First-principles data

1. K4Ge(P2S6)2 (C2/c): vdW-DF3-opt2 lattice parameter a 11.861 angstrom, b lattice parameter 7.712 angstrom, c-axis length 23.171 angstrom, lattice angle β 99.41 degrees
2. orthorhombic CsYZnSe₃ (Cmcm, No. 63), r2SCAN+rVV10 optimized structure: LC-ωPBE calculated E_g 7.7 eV [observed: band gap 2.41 eV (orthorhombic, single crystal, (010) face)]
3. AgAuTe4 (P2/c): optB86b-vdW (remark: the same as without the splitting, since it is a metal in optB86b-vdW) highest Γ phonon frequency (with NAC) 163 cm⁻¹
4. cubic niobium nitride (Fm3̄m, No. 225): r²SCAN-L cell volume per atom 11 Å³ per atom [observed: volume 10.50 Å³/atom (diffraction)]
5. monoclinic sodium hexatitanate (C2/m, No. 12): PBE+D3 lattice parameter a 15.067 angstrom, b lattice parameter 3.733 angstrom, c-axis length 9.224 angstrom, lattice angle β 98.92 degrees
6. tetragonal CeCoIn₅ (P4/mmm, No. 123): r2SCAN isotropic shear modulus 40.7 GPa, polycrystalline Young's modulus E 101 GPa, ν_iso 0.243, single-crystal elastic constant C11 120 GPa, single-crystal elastic constant C12 27.0 GPa, single-crystal elastic constant C13 42.7 GPa
7. orthorhombic GdPd (Cmcm, No. 63): r²SCAN+rVV10 magnetic moment 3.7 μB/atom
8. monoclinic CsCdInTe₃ (C2/c, No. 15): HSE06+D3 (remark: it relaxed far from the starting structure) lattice parameter a 12.411 angstrom, b lattice parameter 12.411 angstrom, c-axis length 24.064 angstrom, lattice angle β 100.36 degrees
9. B1 sodium chloride: MS2 E_form -1.9 eV atom⁻¹ [observed: formation enthalpy -411.3 kJ/mol, or -2.131 eV/atom (cubic, 298 K)]
10. hcp cobalt (P6₃/mmc, No. 194): r²SCAN+D4 cell volume per atom 11 Å³ per atom [observed: volume 11.08 Å³/atom (diffraction)]
11. full-Heusler Ru₂TiSi: B3LYP calculated E_g 1.1 eV [observed: band gap 0.24 eV (polycrystal)]
12. dolomite (calcium magnesium carbonate): BEEF-vdW, Reuss's bound, as under hydrostatic pressure bulk modulus 80 GPa [observed: bulk modulus 94.9 GPa (dolomite)]